Simulation summary

Task: estimate the PBEsol result for Al$_5$As$_4$Sb (I$\bar{4}$m2) ((001) in-plane biaxial strain of -0.5%).
Answer: volume per atom 24.0 Å³ per atom

Task: estimate the SevenNet-l3i5 (machine-learned potential) result for SnCuAg$_2$ (Pmm2) (uniaxial [010] strain of +1%).
Answer: volume per atom 17.9 Å³ per atom

Task: estimate the LDA result for TiSiN$_2$O (Cc) ((001) in-plane biaxial strain of +1.2%).
Answer: volume per atom 14.0 Å³ per atom

Q: What does PET-OMAD-S (machine-learned potential) give for Si$_2$CGe (R3m)?
A: The volume per atom is 15.0 Å³ per atom.

Q: What does PBE give for Y2CdO4 (I4/mmm) (at 4 GPa)?
A: The volume per atom is 13.7 Å³ per atom.

Task: estimate the PET-OMat-S (machine-learned potential) result for Pb$_5$Se$_4$Te (C2/m).
Answer: volume per atom 31.1 Å³ per atom

Task: estimate the optB88-vdW result for SnSrBr$_4$ (P4/nmm) (P = 3 GPa).
Answer: volume per atom 27.9 Å³ per atom

Q: What does PET-OMAD-S (machine-learned potential) give for Mo$_5$ZrN$_6$ (C2/m) ((010) in-plane biaxial strain of +1%)?
A: The volume per atom is 10.3 Å³ per atom.

Q: What does PBEsol give for SnSi11 (C222) (+0.75% biaxial strain in the (001) plane)?
A: The volume per atom is 16.2 Å³ per atom.

Task: estimate the PBEsol result for TiVO4 (Cmmm).
Answer: volume per atom 10.0 Å³ per atom

Q: What does PBE give for V9Cr3B8 (P2/m)?
A: The volume per atom is 9.6 Å³ per atom.

Q: What does PBE give for GaAl2As3 (Imm2)?
A: The volume per atom is 23.6 Å³ per atom.

Task: estimate the r²SCAN result for HfNb2N3 (P4/mmm) (at 1.5 GPa).
Answer: volume per atom 10.9 Å³ per atom

Task: estimate the PBE result for Sr2AsH (P4/mmm) (-3% biaxial strain in the (001) plane).
Answer: volume per atom 25.3 Å³ per atom

Task: estimate the PBEsol result for SnHfO$_4$ (Cm).
Answer: volume per atom 14.3 Å³ per atom

Task: estimate the PBEsol result for Ag$_2$Se (Fm$\bar{3}$m) ((001) in-plane biaxial strain of +2.4%).
Answer: volume per atom 21.6 Å³ per atom
As measured, unstrained Ag2Se (P212121) has a volume of 19.80 Å³/atom (diffraction).